First-principles data

We ran HSE06 on Hg substituting for Al in RuAl2 [I4/mmm] (5.56% Hg) and found that its theoretical maximum bandgap in the neighbourhood of the Fermi energy is 0.260 eV and its theoretical E_gap (HOMO-LUMO) is 0.000 eV. Measurements on undoped RuAl2 (Fddd) find a band gap of 0.3 eV (polycrystal, 95% dense, Arrhenius fit of resistivity above 500 K).

When the InGaAl2N4 (010) surface [C2/m] (6.0 Å thick layer) is calculated with HISS, the theoretical direct gap Eg,dir is 1.153 eV.

We ran r2SCAN on La replacing vanadium in scheelite-type lutetium orthovanadate (25% La doping) and found that its unit-cell edge length a is 5.275 Å, its lattice parameter c is 10.86 Å, its mean dopant-site bond length (CN = 4) is 2.327 Å and its ΔV_atom/V_atom is 11.15 %.

We ran HSE06 on the MnNi5 (010) surface [Cmmm] (20.9 Å thick layer) and found that its density of states N(E) averaged over approximately EF ± 0.2 eV is 0.238 states/eV per atom, its spin polarization ratio near the Fermi energy is -6.63 % and its highest spin magnetic moment among all atomic sites is 3.850 μ_B.